DFT results

With r2SCAN, we obtain for an orthorhombic Li<sub>2</sub>TiN<sub>2</sub>(001) slab in Pmma, no. 51 a surface energy per unit area of 1.08 J m⁻².
With r2SCAN, we obtain for tetragonal FePt<sub>2</sub>Zn in P4/mmm, no. 123 a shear modulus of 83 GPa and a Young's modulus of elasticity of 220 GPa.
With r2SCAN, we obtain for hexagonal HfTi<sub>2</sub> in P6/mmm, no. 191 a net spin moment of 0.00 μB/atom.
With HSE06, we obtain for monoclinic Ag<sub>2</sub>CdGeTe<sub>3</sub>Se in Cm, no. 8 a theoretical energy gap of 0.61 eV.
Calculations on orthorhombic Tb<sub>2</sub>FeSe<sub>4</sub> in Pnma, no. 62 with r2SCAN yield an atomic volume of 27.5 Å³/atom.
With r2SCAN, we obtain for triclinic Bi<sub>8</sub>O<sub>13</sub> in P1, no. 1 an incompressibility of 52 GPa.
With r2SCAN, we obtain for CuZn16Sn8Si8P31 in P1 a shear modulus of 44 GPa and a Young's modulus of elasticity of 112 GPa.
With r²SCAN+rVV10, we obtain for monoclinic Bi<sub>3</sub>ScS<sub>6</sub> in P2<sub>1</sub>/c, no. 14 an incompressibility of 63 GPa.
Calculations on orthorhombic RbGa<sub>3</sub>O<sub>5</sub> in Pbcm, no. 57 with derived from the study of a defect (r²SCAN, against HSE06's band edges), and from the study of self-trapping (r²SCAN, with the carrier's self-interaction removed) yield a hole-to-proton replacement energy of -1.46 eV.
Calculations on tetragonal BaMg<sub>2</sub>Ga<sub>2</sub>N<sub>4</sub> in P4/m, no. 83 with an estimate of Ce³⁺'s light (PBEsol ΔSCF and a learned potential's force constants) yield a Ce(III) luminescence Stokes shift (est.) of 0.10 eV and an estimated PL linewidth of each Ce(III) doublet component at room temperature of 132 meV.
With r2SCAN, we obtain for triclinic RbCa<sub>2</sub>Th<sub>2</sub>Ti<sub>4</sub>VO<sub>16</sub> in P-1, no. 2 a shear modulus of 52 GPa and a Young's modulus of elasticity of 136 GPa.
Calculations on tetragonal Ta<sub>2</sub>Te in P4/nmm, no. 129 with r2SCAN yield an incompressibility of 54 GPa.